We ran PET-OMAD-S (machine-learned potential) on hexagonal GeTe (germanium telluride) (P6_3/mmc) and found that its cell volume per atom is 26.2 Å3/atom. In experiments on GeTe (Fm-3m), the volume is 27.27 Å³/atom (diffraction).